MgNiPt$_{2}$O$_{6}$ in Cmmm, No. 65 was studied in HSE06 hybrid DFT, where its computed energy gap equals 2.68 eV.
Within HSE06 hybrid DFT, Ca$_{2}$NiSbO$_{6}$ in P$\bar{1}$, No. 2 is found to have a computed energy gap of 1.71 eV.
Within HSE06 hybrid DFT, MnTe$_{5}$ in Cmmm, No. 65 is found to have a computed energy gap of 0.00 eV.
LaCoIn in Pnma, No. 62 was studied in r2SCAN meta-GGA, where its computed energy gap equals 0.00 eV.
BiIrCl$_{6}$ in C2, No. 5 was studied in HSE06 hybrid DFT, where its computed energy gap equals 2.94 eV.
Mn5GaS8 in F-43m was studied in r2SCAN meta-GGA, where its computed energy gap equals 0.00 eV.
Li$_{2}$Mg$_{3}$PaSe$_{6}$ in C2/m, No. 12 was studied in HSE06 hybrid DFT, where its computed energy gap equals 2.68 eV.
Ba$_{2}$Hf$_{7}$O$_{16}$ in R$\bar{3}$, No. 148 was studied in GW (G0W0 from r²SCAN), where its computed energy gap equals 6.11 eV.
Within r2SCAN meta-GGA, Na$_{2}$Cd$_{2}$OsO$_{6}$ in C2/m, No. 12 is found to have a computed energy gap of 0.11 eV.
Within HSE06 hybrid DFT, Cs2Np2S5 in Cmce is found to have a computed energy gap of 0.84 eV.
KNpSnBr$_{6}$ in P$\bar{3}$1c, No. 163 was studied in HSE06 hybrid DFT, where its computed energy gap equals 3.73 eV.
As measured, InAs (zinc blende, F-43m) has a band gap of 0.42 eV. Within HSE06 hybrid DFT, InAs in P4$_{2}$/mnm, No. 136 is found to have a computed energy gap of 0.55 eV.
NaAgSiF$_{6}$ in P312, No. 149 was studied in HSE06 hybrid DFT, where its computed energy gap equals 5.11 eV.
Within HSE06 hybrid DFT, Fr$_{2}$AuCl$_{5}$ in I4mm, No. 107 is found to have a computed energy gap of 1.74 eV.
KNd$_{3}$Te$_{8}$ in P2$_{1}$/c, No. 14 was studied in HSE06 hybrid DFT (remark: 4f levels left out), where its computed energy gap equals 0.89 eV.
BaZnSn2F8 in P-1 was studied in HSE06 hybrid DFT, where its computed energy gap equals 4.62 eV.
In the lab, Pr3WO6Cl3 (P63/m) shows an optical gap of 3.34 eV (powder, diffuse reflectance). Pr$_{3}$WO$_{6}$Cl$_{3}$ in P6$_{3}$/m, No. 176 was studied in HSE06 hybrid DFT (remark: 4f levels left out), where its computed energy gap equals 4.51 eV.
CaHg$_{2}$CdF$_{8}$ in I$\bar{4}$m2, No. 119 was studied in HSE06 hybrid DFT, where its computed energy gap equals 4.07 eV.
Within HSE06 hybrid DFT, K$_{3}$LiCd$_{2}$F$_{9}$ in P$\bar{3}$m1, No. 164 is found to have a computed energy gap of 0.00 eV.
Within HSE06 hybrid DFT, LaCo3Ni2 in P6/mmm is found to have a computed energy gap of 0.00 eV.
BiSn$_{4}$Se$_{7}$ in Cm, No. 8 was studied in r²SCAN+rVV10, where its computed energy gap equals 0.00 eV.
Li$_{2}$CaThS$_{4}$ in P2/m, No. 10 was studied in HSE06 hybrid DFT, where its computed energy gap equals 2.95 eV.
Within HSE06 hybrid DFT, BaSn$_{2}$O$_{3}$ in Imma, No. 74 is found to have a computed energy gap of 1.27 eV.
Within r2SCAN meta-GGA, Sr$_{2}$Pt$_{4}$SnGe$_{3}$ in P$\bar{4}$m2, No. 115 is found to have a computed energy gap of 0.00 eV.